{"compound": "AgSeO3", "space_group": "P21/m", "method": "r2SCAN", "volume [Å³/atom]": 12.5}
{"compound": "4H-Ge", "method": "GFN1-xTB (tight binding)", "volume [Å³/atom]": 24.4, "experiment": "Ge (Fd-3m): volume = 22.64 Å³/atom (298 K, diffraction)"}